Simulation summary

ZnAs2 [Pna21] | GGA-PBEsol | volume: 23 Å³ per atom [experiment: ZnAs2 (P21/c): volume 23.29 Å³/atom (diffraction)]
MoTa4 [I4/mmm], (101) surface, 9.5 Å film | PET-OMAD-S (machine-learned potential) | surface energy: 3.0 J/m²
Al3PdZr2 [P63/mmc] | GGA-PBEsol (remark: without LO-TO splitting) | highest zone-center phonon frequency: 445 cm⁻¹
Pt6HfSc [P4/mmm], neutral V_Sc defect, 32-atom cell | GGA-PBEsol | mean outward shift of the defect site's first shell of neighbours: -0.029 Å | largest shift of a host atom: 0.029 Å
La2Ba2SiGe3 [Cm] | MACE-MPA-0 (machine-learned potential) | volume: 30 Å³ per atom
Nb2Ta2TiC4 [Cm] | HSE (remark: doubtful: it includes the strain energy of another functional's geometry) | energy of mixing from TiNb4C4 and TiTa4C4 in the I4/m structure: -2.616 meV/atom
InGa3S4 [Cm] | rev-vdW-DF2 | volume: 23 Å³ per atom
Rh3Ti5 [P4/mmm], Ta_Ti defect (site 1 of 3), 1 in 20 | GGA-PBEsol | density of states within about 0.4 eV of the Fermi level: 0.876 states/eV per atom
SnTiSrBaO6 [F-43m] | SevenNet-l3i5 (machine-learned potential) | elastic Debye temperature: 537.4 K
beta-GaS [P63/mmc], Fe_Ga defect, 1 in 16 | RS-DDH (remark: doubtful) | computed widest gap near the Fermi level: 1.188 eV [experiment: undoped GaS (P63/mmc): band gap 2.5 eV]
Ag2Cu5 [I4/mmm], (101) surface, 8.2 Å film | HSE | work function: 4.2 eV
Y6SiS5 [C2/m], Se_S defect (site 2 of 3), 5% Se | r²SCAN | density of states within about 0.4 eV of the Fermi level: 0.371 states/eV per atom
Sn3GeSi6 [R3m], Al_Sn defect (site 2 of 3), 1 in 12 | r²SCAN | lattice constant a: 4.079 Å | lattice constant c: 50.54 Å | mean distance from the doped site to its 4 nearest neighbours: 2.447 Å | change in volume per atom: -1.028 %
Lu2O2Se [P63/mmc], (11-20) surface, 7.4 Å film | MACE-MPA-0 (machine-learned potential) | surface energy: 1.1 J/m²
Y3Rh4In7 [P-1], neutral Rh-on-In antisite (site 2 of 4), 28-atom cell | HSE | density of states within about 0.4 eV of the Fermi level: 0.458 states/eV per atom
SrCa2O3 [P-3m1] | sX-LDA | computed band gap: 4.8 eV
SnPd5Se [P4/mmm], neutral Se_Pd defect (12-fold site), 28-atom cell | HSE | density of states within about 0.4 eV of the Fermi level: 0.407 states/eV per atom
RhSb [Pnma], (001) surface, 15.8 Å film | r2SCAN+SOC | work function: 4.7 eV
SnHgAg2S3Te [Cm], (010) surface, 12.3 Å film | HISS | ionization potential: 6.8 eV
CaCu2Pd2Zn2 [Imm2] | PET-OMAD-S (machine-learned potential) | shear modulus (Hill average): 36.73 GPa | Young's modulus (Hill average): 99.10 GPa | highest zone-centre vibration of the computed cell: 259.2 cm⁻¹ | energy of mixing from CaCu4Zn2 and CaPd4Zn2 in the I4/mmm structure: -46.30 meV/atom | Poisson's ratio (Hill average): 0.349 | longitudinal speed of sound in a polycrystal: 4.449 km/s
Bi5Sb7 [Cm], (010) surface, 13.2 Å film | HSE (remark: doubtful: it includes the strain energy of another functional's geometry) | surface energy: 0.4 J/m²
In2Sb2Te5S [Cm] | r2SCAN+D3(BJ)-ATM | density of states within about 0.4 eV of the Fermi level: 0.133 states/eV per atom | energy of mixing from InSbS3 and InSbTe3 in the P3m1 structure: 7.199 meV/atom
Ga3InP3As [R3m], (11-20) surface, 7.9 Å film | HISS (remark: doubtful: it includes the strain energy of another functional's geometry) | surface energy: 0.7 J/m²
RuTlF6 [R-3m], (11-20) surface, 11.6 Å film | r²SCAN | electron affinity: 6.9 eV